DFT results

Task: estimate the WC result for HfSnSi2O8 [I-4m2].
Answer: V/N 10.8 Å³ per atom

Experimentally, W0.5Mo0.5Se2 (monolayer, P63/mmc) has an optical gap of 1.57 eV (monolayer, 300 K, photoluminescence).
Task: estimate the GFN1-xTB (tight binding) result for ordered W0.5Mo0.5Se2 [P-6m2] ((0001) plane strained biaxially by +0.8%) (remark: doubtful: it relaxed to a cell whose proportions differ from the given one's by over 8%).
Answer: calculated VBM–CBM gap 0.97 eV

Q: What does revPBE give for gray antimony (Sb) (+3.6% biaxial strain parallel to (0001), zero out-of-plane strain) (remark: doubtful)?
A: The electronic density of states near the Fermi level (within about 0.2 eV) is 0.059 states/eV per atom.

Q: What does r²SCAN give for Tl6TeO6 [R-3] (+2.25% uniaxial strain along [1-100])?
A: The calculated minimum direct band gap is 1.845 eV.

Q: What does MS2 give for antiperovskite Sc3BIn?
A: The electronic density of states near the Fermi level (within about 0.2 eV) is 0.866 states/eV per atom.

Q: What does PBE+U give for BeGdZn12 [Fm-3c]?
A: The E_f is -0.15 eV atom⁻¹.

Q: What does GGA-PBE give for ordered Sn0.5Si0.5O2 [Pmma]?
A: The conduction-band effective mass is 0.50 m0.

Q: What does GGA-PBEsol give for CdZnTe2 [P-4m2] (-1.5% uniaxial strain along [100])?
A: The calculated minimum direct band gap is 0.777 eV.

Task: estimate the PW91 result for Pt2TiCu9 [P4/mmm].
Answer: V/N 12.9 Å³ per atom

In experiments on unstrained Te (P3121), the volume is 33.94 Å³/atom (diffraction).
Task: estimate the GGA-PBEsol result for trigonal tellurium [P3121] ((0001) plane strained biaxially by -0.5%).
Answer: V/N 31.6 Å³ per atom

Q: What does GGA-PBE give for LaYCo4P4 [C2/m] ((001) plane strained biaxially by +2%)?
A: The lattice parameter a is 10.63 Å, the unit-cell edge length b is 3.978 Å, the c-axis length is 7.741 Å, the density ρ is 6.432 g/cc, the average nearest-neighbor distance ⟨d_NN⟩ is 2.399 Å and the shortest Co nearest-neighbour distance is 2.210 Å.

Q: What does HSE give for SnPb3S4 [Cmmm] (P = 6 GPa) (remark: doubtful: the step to a band edge, which was taken from another method's bands, may not hold here)?
A: The calculated VBM–CBM gap is 0.00 eV.

Q: What does PBE+D3(BJ) give for CdI2-type hafnium(IV) selenide (-0.8% uniaxial deformation along [11-20])?
A: The V/N is 24.1 Å³ per atom.

Q: What does MACE-MPA-0 (machine-learned potential) give for InGaNAs [R3m]?
A: The V/N is 19.5 Å³ per atom.

Task: estimate the r²SCAN result for W2TeO9 [P4/mmm] (+1% biaxial strain in the (001) plane).
Answer: lattice parameter a 3.829 Å, c-axis length 11.34 Å, density ρ 6.383 g/cc, average nearest-neighbor distance ⟨d_NN⟩ 1.901 Å, shortest Te nearest-neighbour distance 1.879 Å and distance from tellurium to the furthest atom in its first coordination sphere 1.915 Å

Q: What does LDA give for ordered PtGe0.25Si0.75 [Pm] (-2% uniaxial deformation along [100])?
A: The V/N is 15.0 Å³ per atom.